crystal & symmetry & case & theory & remark & result & observed \\
\hline
ordered Mg$_{0.5}$Cd$_{0.5}$Cl$_{2}$ & C2/m & atomically thin sheet, 2-layer & HSE06 & - & theoretical band gap 5.56 eV & - \\
(11$\bar{2}$0)-oriented B$_{2}$NP surface & R3m & 5.8 Å thick film & PBEsol & - & surface energy 0.20 J/m² & - \\
W4Ge3Si5 & Cm & Mo substituting for W (site 2 of 4), 1 in 12 & optB88-vdW & doubtful: it includes the strain energy of another functional's geometry & substitution energy -0.61 eV & - \\
CuAu-ordered GaP$_{0.5}$As$_{0.5}$ & - & $\mathrm{S_{P}}$ defect, 1 out of 8 & vdW-DF & - & theoretical widest gap near the Fermi level 1.065 eV; theoretical gap between filled and empty levels 0.000 eV & undoped GaP0.5As0.5 (alloy, F-43m): band gap = 2.05 eV \\
NiO (nickel oxide) & R$\bar{3}$m & - & PW91 & - & theoretical widest gap near the Fermi level 0.988 eV; theoretical gap between filled and empty levels 0.988 eV & band gap = 3.86 eV (powder, diffuse reflectance) \\
ordered PtGe$_{0.25}$Si$_{0.75}$ & P2$_{1}$/m & $\mathrm{Ag_{Pt}}$ defect (next to 2 Ge, 4 Pt and 4 Si), 12.5% Ag doping & LDA & - & density of states within about 0.4 eV of the Fermi level 0.297 states/eV per atom & - \\
ordered Si$_{3.5}$Ge$_{0.5}$C$_{3}$ & Cm & $\mathrm{Al_{Si}}$ defect (site 2 of 7), 7.14% Al doping & r2SCAN+rVV10 & - & density of states within about 0.4 eV of the Fermi level 0.019 states/eV per atom & - \\
GaNbSi$_{2}$ (gallium niobium silicide) & P2$_{1}$ & - & PBEsol & - & theoretical band gap 0.00 eV & - \\
ordered GeS$_{0.5}$Se$_{0.5}$ & P2$_{1}$/m & atomically thin sheet, 3-layer & LDA & - & electron affinity 3.90 eV & - \\
AlVC$_{2}$ (aluminum vanadium carbide) & R3m & $\mathrm{Ga_{Al}}$ defect, 1 out of 7 & PBEsol & - & substitution energy 0.94 eV & - \\
Co$_{3}$NiSi$_{2}$ (cobalt nickel silicide) & P2$_{1}$/m & (010)-oriented surface, 7.3 Å thick film & r2SCAN+rVV10 & - & density of states within about 0.2 eV of the Fermi level 1.153 states/eV per atom & - \\
GaTe (gallium telluride) & R3m & atomically thin sheet, 2-layer & optB88-vdW & - & electron affinity 4.24 eV & - \\